Computed values

PBEsol run on AgCuS (space group Cmcm), +1.5% biaxial strain in the (100) plane finished: calculated band gap = 0.0 eV; vs observed: unstrained AgCuS (room-temperature orthorhombic (beta), Cmc21): band gap 0.9 eV (optical diffuse reflectance)